DFT results

## rhombohedral Sc4Al3N7 (R-3m), under biaxial strain of +1% in the (0001) plane
DFT-r2SCAN results
computed smallest direct gap: 2.043 eV

## B1 InN
DFT-PBEsol results
volume: 13 Å³/atom
observed: InN (P63mc): volume = 15.39 Å³/atom (diffraction)